DFT results

We ran MEAM (force field) on Ni6CoMn in R-3m, #166 (remark: without LO-TO splitting) and found that its ω_max(Γ) is 301 cm-1.

When beta-AuTi3 is calculated with vdW-DF-C09 (remark: without LO-TO splitting), the ω_max(Γ) is 311 cm-1.

We ran GFN1-xTB (tight binding) on a two-dimensional crystal of niobium(IV) selenide (in-plane strain: -0.75%, biaxial) (remark: without LO-TO splitting) and found that its ω_max(Γ) is 272 cm-1.

When indium(II) selenide in I4/mcm, #140 is calculated with PBEsol (remark: without LO-TO splitting), the ω_max(Γ) is 229 cm-1. Experiment gives InSe (gamma (layered), R3m) a highest zone-centre phonon of 227 cm⁻¹ (Raman).

We ran PET-OMat-S (machine-learned potential) on V6GaPb in Pm-3 (remark: without LO-TO splitting) and found that its ω_max(Γ) is 231 cm-1.

We ran PET-OMAD-S (machine-learned potential) on In2SnTe4 in I-4m2, #119 (remark: without LO-TO splitting) and found that its ω_max(Γ) is 157 cm-1.

When strontiofluorite (strontium difluoride) is calculated with LDA (remark: without LO-TO splitting), the ω_max(Γ) is 301 cm-1. As measured, it has a highest zone-centre phonon of 383 cm⁻¹ (fluorite, 300 K).

We ran rigid-ion Morse (force field) on titanium orthosilicate in Cc, #9 (remark: without LO-TO splitting) and found that its ω_max(Γ) is 1019 cm-1.